First-principles data

crystal; space group; case; expt.; method; cell volume per atom [A^3/atom]
Sc2O3; C2/m; -2.4% uniaxial strain along [001]; unstrained Sc2O3 (Ia-3): volume 11.80 Å³/atom (diffraction); PBEsol; 11.8
V2MnCdO6; Pc; -; -; PBE+U; 10.9